Simulation summary

B3LYP gives Li4OsH6 (space group R-3c) a calculated widest gap in the density of states around E$_F$ of 4.436 eV and a calculated E$_{gap}$ (HOMO-LUMO) of 4.436 eV.

evGW0@r2SCAN predicts that neutral V$_\text{B}$ in SrB$_2$MnO$_6$ (space group R$\bar{3}$) (cell size N$_{atoms}$ = 40) (remark: doubtful) has a calculated widest gap in the density of states around E$_F$ of 2.087 eV and a calculated E$_{gap}$ (HOMO-LUMO) of 2.087 eV.

HSE06 gives Br$_\text{P}$ in chalcopyrite zinc tin diphosphide (space group I$\bar{4}$2d) (doped with 12.5% bromine) a calculated widest gap in the density of states around E$_F$ of 0.650 eV and a calculated E$_{gap}$ (HOMO-LUMO) of 0.650 eV. Measurements on undoped ZnSnP2 (chalcopyrite, I-42d) find a band gap of 1.66 eV (at Γ).

mBEEF predicts that FeLaBa$_2$O$_6$ (space group Fm$\bar{3}$m) (remark: not the ground state) has a calculated widest gap in the density of states around E$_F$ of 0.922 eV and a calculated E$_{gap}$ (HOMO-LUMO) of 0.922 eV.

r2SCANh predicts that neutral V$_\text{Se}$ (site 8 of 8) in SnGe$_7$Se$_8$ (space group Pm) (cell size N$_{atoms}$ = 32) has a calculated widest gap in the density of states around E$_F$ of 0.805 eV and a calculated E$_{gap}$ (HOMO-LUMO) of 0.805 eV.

HISS gives HgCuAgGeS$_4$ (space group I$\bar{4}$) a calculated widest gap in the density of states around E$_F$ of 1.701 eV and a calculated E$_{gap}$ (HOMO-LUMO) of 1.701 eV.

RS-DDH predicts that MnCu$_2$SiS$_4$ (space group I$\bar{4}$2m) has a calculated widest gap in the density of states around E$_F$ of 2.178 eV, a calculated E$_{gap}$ (HOMO-LUMO) of 2.178 eV and a max. atomic spin moment m$_s$ of 4.397 μB. As measured, MnCu2SiS4 (Pmn21) has an ordered moment of 4.1 μB (for Mn, give or take 0.1, at 2 K, by neutron diffraction, on a powder).

r2SCAN+D3(BJ) gives Ge$_\text{As}$ in AuAsS$_4$ (space group P$\bar{1}$) (doped with 16.7% germanium) a calculated widest gap in the density of states around E$_F$ of 1.066 eV and a calculated E$_{gap}$ (HOMO-LUMO) of 0.000 eV.

r2SCAN+D4 gives neutral V$_\text{Cs}$ (8-fold site) in CuCs$_3$F$_6$ (space group P$\bar{1}$) (cell size N$_{atoms}$ = 30) a calculated widest gap in the density of states around E$_F$ of 4.508 eV and a calculated E$_{gap}$ (HOMO-LUMO) of 0.000 eV.

HSE06 gives Cd$_\text{Ga}$ (site 5 of 6) in AlGa$_6$Sb$_7$ (space group P1) (1/12 substitution) a calculated widest gap in the density of states around E$_F$ of 0.830 eV and a calculated E$_{gap}$ (HOMO-LUMO) of 0.000 eV.

HSE06 gives AlCaLiN$_2$ (space group P2$_1$/c) a calculated widest gap in the density of states around E$_F$ of 4.024 eV and a calculated E$_{gap}$ (HOMO-LUMO) of 4.024 eV.

HSE06 gives Te$_\text{As}$ in B$_4$PAsSb$_2$ (space group R3m) (1/4 substitution) a calculated widest gap in the density of states around E$_F$ of 1.044 eV and a calculated E$_{gap}$ (HOMO-LUMO) of 0.000 eV.

CAM-B3LYP gives neutral Sb$_\text{In}$ (site 7 of 8) in In$_8$P$_7$Sb (space group R3m) (cell size N$_{atoms}$ = 48) a calculated widest gap in the density of states around E$_F$ of 2.111 eV and a calculated E$_{gap}$ (HOMO-LUMO) of 2.111 eV.

HSE06 gives Rb$_\text{Sr}$ in CaSr$_2$O$_3$ (space group P$\bar{3}$m1) (1/8 substitution) a calculated widest gap in the density of states around E$_F$ of 4.521 eV, a calculated E$_{gap}$ (HOMO-LUMO) of 0.000 eV, a cell spin magnetic moment of 1 μB and a max. atomic spin moment m$_s$ of 0.128 μB.

r²SCAN gives Zn$_\text{Mn}$ in MnCa$_2$SbO$_6$ (space group P2$_1$/m) (1/4 substitution) (remark: not the ground state) a calculated widest gap in the density of states around E$_F$ of 0.570 eV and a calculated E$_{gap}$ (HOMO-LUMO) of 0.000 eV.

HSE06 gives O substituting for N (site 1 of 3) in SrMg2CrN4 (space group Pmn21) (1 in 16) a calculated widest gap in the density of states around E$_F$ of 2.020 eV, a calculated E$_{gap}$ (HOMO-LUMO) of 2.020 eV, a cell spin magnetic moment of 1 μB and a max. atomic spin moment m$_s$ of 0.888 μB.